AgCo (P6̄m2, No. 187)
functional: SCAN
DOS near EF (about ±0.2 eV): 0.468 states/eV per atom
average electron speed at the Fermi level: 5.888 10⁵ m/s
spin polarization near the Fermi level: -46.31 %
highest spin moment of any atom: 2.008 μB

CsGa₇ (R3̄m, No. 166), uniaxial strain ε = +2% along [0001]
functional: DFT-r2SCAN
average volume per atom: 23 A^3/atom
measured: unstrained CsGa7 (R-3m): volume 22.97 Å³/atom (diffraction)